We ran PBE+D3(BJ) on Ga3Se5TeTl3 (space group Cm) (remark: doubtful: the gap is so narrow that the bands may be crossed or inverted) and found that its calculated band gap is 0.04 eV.
When Ge substituting for P in Ga3PAs2 (space group P3m1) (under +0.5% of biaxial strain in the (0001) plane ({111} on the underlying cubic axes), 1 in 4) is calculated with PBE, the substitution energy is 1.32 eV.
We ran r2SCAN on CMo2NTi2 (space group I-4m2) and found that its volume is 12.6 Å³/atom.
When a sheet of 3R-MoS2 (space group R3m) (4 layers) is calculated with LDA (remark: doubtful), the ionization potential is 5.54 eV. Experimentally, MoS2 (2H monolayer, P63/mmc) has an ionisation energy of 6.02 eV (monolayer, UPS).
When the AsGaIn2Sb2(010) surface (space group Cm) (9.0 Å thick) is calculated with HSEsol, the calculated smallest direct gap is 1.343 eV.
When the zinc-blende MgSe(110) surface (space group F-43m) (8.4 Å thick) is calculated with PBEsol, the ionization potential is 6.33 eV.
We ran PBEsol on Mn5Si3-type Si3Y5 and found that its lattice constant a is 8.372 Å and its lattice constant c is 6.282 Å. Measurements on it find a = 8.403, c = 6.303 Å (Mn5Si3 type).
When neutral P on the Al site (P_Al) (3-fold site) in Al2NP (space group R3m) (28 atoms per supercell) is calculated with PBE (remark: doubtful), the net spin moment of the cell is 0.296 μB and the largest spin moment on one atom is 0.104 μB.
We ran r2SCAN on a neutral W vacancy (site 1 of 2) in W3MoSi8 (space group Pmmm) (24-atom cell) and found that its density of states within about 0.4 eV of the Fermi level is 0.135 states/eV per atom.
When the HINaRb(110) surface (space group P4mm) (6.1 Å thick) is calculated with HSE06@PBE, the calculated band gap is 4.15 eV.
We ran PW91 on ordered CsTlBr0.5Cl2.5 (space group I4mm) (remark: doubtful: it includes the strain energy of another functional's geometry) and found that its formation energy is -1.35 eV/atom.
When the Nb2P3Ta(11-20) surface (space group P-6m2) (5.0 Å thick) is calculated with PBE, the work function is 4.38 eV.
When CrPtTe2 (space group P-3m1) is calculated with PBEsol, the lowest optical phonon at the zone centre (negative if imaginary) is 50.27 cm⁻¹.
When the Ga2Y(11-20) surface (space group P6/mmm) (10.6 Å thick) is calculated with PBE, the surface energy is 1.21 J/m2.
We ran r2SCAN on the wurtzite CdO(10-10) surface (6.3 Å thick) and found that its surface energy is 0.86 J/m2. Experimentally, CdO (Fm-3m) has a mean surface energy of 0.5 J/m² (rough surface enthalpy from heat of dissolution of powder, heat of solution calorimetry).
We ran PBE on the AgAsBiI(11-20) surface (space group R3m) (12.5 Å thick) (remark: doubtful: the cells may differ in a second way, such as a distortion that only some of them made, so their differences needn't come from the stated change) and found that its electron affinity is 4.06 eV.